{"formula": "CrTeBr", "sg": "No. 59", "xc": "r2SCAN+rVV10", "atomic volume [Å3/atom]": 26}
{"formula": "Pr3Pt2", "sg": "R-3", "xc": "r2SCAN meta-GGA", "atomic volume [Å3/atom]": 27}
{"formula": "PtKSb", "sg": "No. 194", "xc": "DFT (PBE)", "atomic volume [Å3/atom]": 31}
{"formula": "LaPd2Al", "sg": "Pnma", "xc": "r2SCAN meta-GGA", "atomic volume [Å3/atom]": 20}
{"formula": "SnPbNiNd", "sg": "No. 63", "xc": "r2SCAN meta-GGA", "atomic volume [Å3/atom]": 24}
{"formula": "delafossite copper tantalum nitride", "sg": "No. 166", "xc": "r2SCAN meta-GGA", "atomic volume [Å3/atom]": 12, "observed": "volume = 12.38 Å³/atom (293 K, diffraction)"}
{"formula": "TiSrLi₂S₄", "sg": "No. 121", "xc": "r2SCAN meta-GGA", "atomic volume [Å3/atom]": 22}
{"formula": "potassium tetrasilicate", "sg": "No. 5", "xc": "r2SCAN+rVV10", "atomic volume [Å3/atom]": 16, "observed": "K2Si4O9 (P63/m): volume = 12.00 Å³/atom (diffraction)"}
{"formula": "NbCu₂CsTe₄", "sg": "No. 28", "xc": "r2SCAN+rVV10", "atomic volume [Å3/atom]": 35}
{"formula": "Tl₂BrF", "sg": "No. 166", "xc": "r2SCAN+rVV10", "atomic volume [Å3/atom]": 27}
{"formula": "NbTeSe₄", "sg": "No. 36", "xc": "optB86b-vdW", "atomic volume [Å3/atom]": 26}
{"formula": "strontium thioaluminate", "sg": "No. 87", "xc": "r2SCAN meta-GGA", "atomic volume [Å3/atom]": 25}